Simulation summary

## InGaAl4N6 (Cm)
PET-MAD-S 1.6 (machine-learned potential) results
average volume per atom: 11.4 Å³/atom

## hexagonal InTaSe4 (P-6m2), external pressure of 0.5 GPa
DFT (LDA) results
near-Fermi-level density of states (DOS, window half-width ≈ 0.2 eV): 0.789 states/eV per atom

## cubic SrSnO3
DFT-PBEsol results
average volume per atom: 13.4 Å³/atom
expt.: SrSnO3 (Pnma): volume 13.13 Å³/atom (diffraction)

## rhombohedral KNbO3 (R3m), -0.8% biaxial strain in the (0001) plane
WC results
remark: doubtful
harmonic mean of the directional hole effective masses: 1.763 m0

## trigonal W3Mo5N8 (P3m1), under biaxial strain of +3% in the (0001) plane, other dimensions fixed
DFT-PBE results
remark: doubtful: the average over energy may be far from the value at the Fermi level itself, and can even change the other way
near-Fermi-level density of states (DOS, window half-width ≈ 0.4 eV): 0.400 states/eV per atom

## spinel ZnIn2O4 (Fd-3m), uniaxial strain ε = +1% along [110]
DFT-PBEsol results
strain energy per atom: 0.569 meV/atom
uniaxial stress (+ tensile, − compressive): 1.629 GPa

## Hf2TiSiO8 (I-4m2)
DFT-PBEsol results
bulk modulus K: 217 GPa

## cubic HfScAuGa (F-43m), at the lattice parameters of LuScAuGa
DFT-r2SCAN results
near-Fermi-level density of states (DOS, window half-width ≈ 0.2 eV): 1.178 states/eV per atom
average Fermi velocity: 2.297 10⁵ m/s

## CrVSe4 (Imma), at 2 GPa
DFT-PBE results
magnetic moment per atom: 0.35 μB/atom

## NaNdS2 (R-3m), -0.5% biaxial strain in the (0001) plane
DFT-PBE results
magnetic moment per atom: 0.75 μB/atom

## cubic In3GaP4 (P-43m)
PBE0@PBE results
calculated band gap: 1.92 eV
expt.: In0.75Ga0.25P (P63mc): band gap 1.6 eV (nanostructure, 10 K, photoluminescence assigned to band-to-band emission)

## orthorhombic Ga4PAs3 (Pmm2)
DFT-PBEsol results
calculated Eg^dir: 0.396 eV
expt.: Ga4PAs3 (alloy, F-43m): band gap 1.72 eV (film, photoluminescence)

## tetragonal Pb3Zr2O7 (I4/mmm)
DFT-PBE results
average volume per atom: 15.5 Å³/atom

## zinc-blende InN
DFT-PBE results
formation energy from the elements: 0.11 eV per atom
expt.: InN (wurtzite, P63mc): formation enthalpy -17.6 kJ/mol (298 K)

## hexagonal Hf5Ga3 (P63/mcm), ε_biax = +1.2% in the (0001) plane
PET-MAD-S 1.6 (machine-learned potential) results
strain energy per atom: 4.494 meV/atom
average in-plane stress (σxx + σyy)/2 (tensile > 0): 2.968 GPa

## t-ZrO2
GW (G0W0 from PBE) results
calculated band gap: 5.50 eV
expt.: band gap 5.8 eV (tetragonal)

## tetragonal HfZr2TiS8 (P-4m2)
DFT-PBE results
density: 4.574 g/cm3
average nearest-neighbor distance ⟨dNN⟩: 2.517 Å
lattice constant a: 4.360 Å
lattice parameter c: 12.70 Å
S-site bond length averaged over the 2 nearest neighbours: 2.517 Å

## rhombohedral ScAlO3 (R3), R3 ordering, 71% unlike pairs
DFT-PBEsol results
harmonic mean of the directional hole effective masses: 1.166 m0
total-energy difference E − E(ordered R3c): 34.55 meV/atom

## trigonal Mo2SeTe3 (P3m1), ε_biax = -1.2% in the (0001) plane
HSE06@PBE results
calculated band gap: 1.05 eV

## cubic TiN (Fm-3m), at the lattice parameters of HfN
DFT-r2SCAN results
remark: without LO-TO splitting
ω_max(Γ): 317 cm^-1

## hexagonal Pd3Au3Sn2 (P-6m2), at the lattice parameters of Ni3Au3Sn2
DFT-PBEsol results
average nearest-neighbor distance ⟨dNN⟩: 2.706 Å
Pd-site bond length averaged over the 12 nearest neighbours: 2.817 Å

## ideal beta-cristobalite GeO2
DFT-PBE results
calculated Eg^dir: 2.580 eV
expt.: GeO2 (rutile, P42/mnm): optical gap 5.35 eV (direct-allowed transition)

## tetragonal CaNiAs (I41md)
DFT-PBE results
magnetic moment per atom: 0.00 μB/atom

## wurtzite CdO (P63mc), ε_biax = +1% in the (11-20) plane
DFT-PBEsol results
(11-20) out-of-plane strain: -1.429 %

## tetragonal NaBH4 (P42/nmc), initial symmetry P42/nmc
CHGNet 0.3.0+D3(BJ) (machine-learned potential) results
average volume per atom: 8.5 Å³/atom

## tetragonal Pb2HfSnO6 (P4mm)
DFT-r2SCAN results
harmonic mean of the directional hole effective masses: 0.688 m0

## monoclinic NaSr2MnAs3 (Cm)
DFT-PBE results
largest local magnetic moment (spin contribution): 3.470 μ_B

## rhombohedral GaScAl2O6 (R3), ε_biax = -1.5% in the (0001) plane
GLLB-SC results
remark: doubtful
harmonic mean of the directional hole effective masses: 2.013 m0

## cubic Li2IrCd (F-43m), at the lattice parameters of Li2IrGa
optB86b-vdW results
calculated band gap: 0.00 eV

## tetragonal Ba3Zr2S7 (I4/mmm), ε_biax = -0.8% in the (001) plane
r2SCAN+D3(BJ)-ATM results
CBM effective mass: 0.27 m0

## CdCoBr4, two-dimensional (2D) nanosheet, biaxial strain ε∥ = +1%
DFT-r2SCAN results
largest local magnetic moment (spin contribution): 2.612 μ_B

## Li3NiB3O7 (P-1)
DFT-r2SCAN results
magnetic moment per atom: 0.14 μB/atom